| crystal | space group | functional | remark | volume per atom [Å^3/atom] | measured |
|---|---|---|---|---|---|
| Mn₅Si₃O₁₂ | Ia-3d, cubic | r2SCANh | - | 10.2 | volume = 10.40 Å³/atom (diffraction) |
| C15 ZrMo₂ | Fd-3m, cubic | r2SCAN | - | 18.2 | volume = 18.36 Å³/atom (diffraction) |
| Li₂SO₄·H₂O | P2₁, monoclinic | HSEsol | - | 10.1 | volume = 10.33 Å³/atom (diffraction) |
| CdI2-type MnI₂ | - | B3LYP | it relaxed far from the starting structure | 59.5 | - |
| BeBr2 | Ibam | RPBE | it relaxed far from the starting structure | 42.5 | volume = 26.77 Å³/atom (diffraction) |
| FeB-type YPt | - | PBEsol | - | 21.4 | - |
| sulvanite Cu₃NbSe₄ | P-43m, cubic | LAK | - | 24.0 | - |
| D03 Mn₃Si | - | revPBE | - | 11.4 | volume = 11.71 Å³/atom (diffraction) |
| brownmillerite Ca₂Fe₂O₅ | - | r2SCAN0 | - | 12.2 | volume = 12.46 Å³/atom (300 K, diffraction) |
| cubic SiP₂ | - | HSE06+D3 | - | 14.8 | volume = 15.28 Å³/atom (diffraction) |
| RbC8 | Fddd | PBE0 | - | 13.2 | - |
| Ba5In4Te4S7 | Imm2 | revPBE | - | 34.1 | volume = 31.43 Å³/atom (293 K, diffraction) |
| gamma-CuBr | - | r2SCAN | - | 22.6 | volume = 23.03 Å³/atom (diffraction) |
| hcp Mg | P6₃/mmc, hexagonal | optB86b-vdW | - | 22.7 | volume = 23.24 Å³/atom (diffraction) |
| La10OSe14 | I41/acd | optB86b-vdW | - | 26.5 | volume = 26.70 Å³/atom (293 K, diffraction) |
| CeCu₂Si₂ | I4/mmm, tetragonal | LDA | - | 15.4 | volume = 16.59 Å³/atom (198 K, diffraction) |
| YAlO₃ | Pnma, orthorhombic | r2SCAN | - | 10.2 | YAlO3 (P63/mmc): volume = 12.34 Å³/atom (diffraction) |
| perovskite RbMnF₃ | - | PBEsol | - | 14.9 | - |
| otavite (CdCO₃) | - | revPBE | - | 12.4 | volume = 11.39 Å³/atom (diffraction) |
| corundum-type Mg₄Ta₂O₉ | - | LDA | - | 10.4 | volume = 10.82 Å³/atom (diffraction) |
| LaPO₄ | P2₁/c, monoclinic | rVV10 | - | 13.1 | volume = 12.74 Å³/atom (diffraction) |
| β-MnS | - | r2SCAN+D3 | - | 20.9 | volume = 21.95 Å³/atom (diffraction) |
| yellow InCl | - | PBE0 | - | 30.8 | volume = 29.56 Å³/atom (diffraction) |
| Si | - | r2SCAN0 | - | 20.0 | volume = 20.02 Å³/atom (diffraction) |